Computed values

PBE+D3(BJ) predicts that I(Te) in tetradymite-type Sb₂SeTe₂ (substitution level 1/14) has a computed widest gap in the density of states around E_F of 0.211 eV and a computed E_LUMO − E_HOMO of 0.000 eV. In the lab, undoped Sb2SeTe2 (R-3m) shows a band gap of 0.34 eV (296 K, optical transmission).
HSE06 predicts that BeTeO₄ (space group I-4, tetragonal) has a computed widest gap in the density of states around E_F of 4.749 eV and a computed E_LUMO − E_HOMO of 4.749 eV.
PBEsol+D3 predicts that neutral v(Ga) (site 2 of 2) in Ga₂AlP₃ (space group P3m1, trigonal) (supercell of 24 atoms) has a computed widest gap in the density of states around E_F of 1.208 eV and a computed E_LUMO − E_HOMO of 0.000 eV.
PBE gives neutral Hᵢ in GeSi₂N₄ (space group P2₁/m, monoclinic) (supercell of 28 atoms) (remark: doubtful: the moment doesn't fit the electron count, so bands are partly filled on this k-mesh) a computed widest gap in the density of states around E_F of 2.037 eV and a computed E_LUMO − E_HOMO of 0.000 eV.
HSEsol predicts that 4H-Ge has a computed widest gap in the density of states around E_F of 0.580 eV and a computed E_LUMO − E_HOMO of 0.580 eV.
HSEsol predicts that ordered Ge₀.₆₂₅Si₀.₃₇₅ (space group P3m1, trigonal) has a computed widest gap in the density of states around E_F of 0.931 eV and a computed E_LUMO − E_HOMO of 0.931 eV.
PBEsol predicts that In(Ti) in TiSiO₄ (space group F-43m, cubic) (substitution level 1/4) has a computed widest gap in the density of states around E_F of 3.757 eV and a computed E_LUMO − E_HOMO of 0.000 eV.
HSE06@PBE gives a neutral O vacancy (site 2 of 4) in GeSiO4 (space group P21) (24-atom cell) a computed widest gap in the density of states around E_F of 5.578 eV and a computed E_LUMO − E_HOMO of 5.578 eV.
LDA predicts that Sn(Ga) in wurtzite GaN (substitution level 1/18) has a computed widest gap in the density of states around E_F of 1.588 eV and a computed E_LUMO − E_HOMO of 0.000 eV. Experimentally, undoped GaN (P63mc) has a band gap of 3.4 eV (bulk).
PBE gives neutral Si(C) in wurtzite SiC (supercell of 36 atoms) a computed widest gap in the density of states around E_F of 1.584 eV and a computed E_LUMO − E_HOMO of 1.584 eV. Measurements on undoped SiC (2H, P63mc) find a band gap of 3.3 eV (298 K, indirect, approximate).
PBEsol predicts that Ni(Cu) in sulvanite-type Cu₃TaS₄ (substitution level 1/12) has a computed widest gap in the density of states around E_F of 1.543 eV and a computed E_LUMO − E_HOMO of 0.000 eV. Experiment gives undoped Cu3TaS4 (sulvanite, P-43m) a band gap of 2.75 eV.
r²SCAN gives Li substituting for Zn in ZnCd3O4 (space group P-43m) (1 in 4) a computed widest gap in the density of states around E_F of 0.494 eV and a computed E_LUMO − E_HOMO of 0.000 eV. Experiment gives undoped ZnCd3O4 (alloy, Fm-3m) an optical gap of 2.8 eV.